compound, symmetry, measured, functional, remark, calculated band gap [eV]
Ba4CdHgP4, Cm, -, DD-RSH-CAM with spin-orbit coupling, -, 1.2
palladium selenate, C2/c, -, HSE06, -, 3.4
Os3As4Te2, P21/c, -, r2SCAN+rVV10, -, 1.3
La3ZrAs5, P63/mcm, -, PBE, -, 0.0
BaFe2Se3, Amm2, "BaFe2Se3 (Pnma): band gap 0.25 eV (single crystal, 300 K, optical conductivity onset from reflectivity)", HSE06, -, 2.0
NaH2BS3O12, C2, -, r2SCAN+rVV10, -, 7.1
B6MoVW2, Amm2, -, r2SCAN, -, 0.0
TlFe(SO4)2, C2/m, -, r2SCAN+U, -, 2.1
In3O17Ta5, P-1, -, r2SCAN, -, 3.8
B2Pt6ScTm, P4mm, -, PBE, 4f levels left out, 0.0
Ag2GeRaS4, I-42m, -, DD-RSH-CAM with spin-orbit coupling, -, 2.3
CuF5Fe, C2/m, -, r2SCAN+U, -, 2.1
MgCr2HfN4, P2/m, -, HSE06, -, 2.3
F6VZr, R-3, -, HSE06, -, 3.3
BaI4Mg, I-42m, -, HSE06, -, 4.4
Li5NCl2, Immm, -, DD-r2SCANH, -, 4.8
KLaO2, P63/mmc, -, HSE06, -, 5.2
AgAuCl6Cs2, C2/m, -, HSE06, -, 2.2
La3Mn2NbO9, P321, -, r2SCAN+U, -, 2.1
CsIO5Pd, Imma, -, r2SCAN+rVV10, -, 0.7
BaSr3P2Br2, Cm, -, HSE06, -, 2.2
AgInS6Zr2, P-31m, -, HSE06, -, 1.4
GaNb2Rh2Sb, I-42d, -, HSE06, -, 0.9
Ag2Se2Sr, I4/mmm, -, HSEsol, -, 1.2